DFT results

Ga2 Se2 Te1 (I41md, No. 109), under biaxial strain of -0.75% in the (001) plane
functional: r2SCANh
calculated minimum direct energy gap: 2.694 eV

Rh1 Ti4 Zn1 (P4/nmm, No. 129), at p = 4 GPa
functional: BEEF-vdW
DOS within ~0.4 eV of EF: 0.744 states/eV per atom

O9 Pb1 Sn4 (C2, No. 5)
functional: r2SCAN+rVV10
mean atomic volume: 15 Å3/atom

Hf3 O8 Zr1 (Amm2, No. 38)
functional: TM
mean atomic volume: 11 Å3/atom

PuNi5 (P6/mmm), +1% biaxial strain in the (0001) plane
functional: PBEsol+SOC
remark: doubtful
DOS within ~0.2 eV of EF: 2.578 states/eV per atom
largest local magnetic moment (spin contribution): 0.267 μ_B
magnitude of the largest atomic orbital magnetic moment: 0.868 μ_B

LaNiRuGe2 (P4/nmm), on the lattice of LaNiRuSn2
functional: DFT-PBEsol
DOS within ~0.2 eV of EF: 0.586 states/eV per atom

21H-SiC (P3m1, No. 156), under biaxial strain of +3% in the (0001) plane
functional: PET-OMAD-S (machine-learned potential)
mean atomic volume: 11 Å3/atom
expt.: unstrained SiC (R3m): volume = 10.33 Å³/atom (diffraction)

BaLaNiSbO6 (Cm), on the lattice of BaLaNiBiO6
functional: hybrid DFT (HSE06)
net spin moment: 0.2 μ_B/atom

Cd1 Pb1 Se2 (P3m1, No. 156), at p = 4 GPa
functional: DFT-PBEsol
me*: 0.69 mₑ

O6 Sr2 Ta1 Zr1 (Fm-3m, No. 225)
functional: OFR2
DOS within ~0.2 eV of EF: 0.197 states/eV per atom

C12H8AuN5O3 (C2, No. 5)
functional: r2SCAN+D3(BJ)-ATM
mean atomic volume: 11 Å3/atom

B1 Fe1 Y1 (P4/nmm, No. 129), under biaxial strain of +2% in the (001) plane
functional: PBEsol+SOC
remark: doubtful
largest local magnetic moment (spin contribution): 0.121 μ_B

Br1 Cd1 Cl2 Rb1 (P4/mmm, No. 123), in the unit cell of CsCdCl2Br
functional: DFT-PBEsol
Hill-averaged shear modulus GH: 13.23 GPa
Young's modulus (Voigt–Reuss–Hill average): 34.66 GPa
C11: 56.04 GPa
C12: 18.51 GPa
C13: 17.01 GPa

Cu6 Sn1 (R-3m, No. 166)
functional: LAK
DOS within ~0.2 eV of EF: 0.280 states/eV per atom

C1 N2 Nb3 (Immm, No. 71), +1.5% shear, axes [010] and [001]
functional: PET-OMAD-S (machine-learned potential)
E_strain: 0.996 meV per atom
shear stress τ: 1.939 GPa

H1 I1 Te1 Zr1 (R3m, No. 160)
functional: HISS
me*: 0.63 mₑ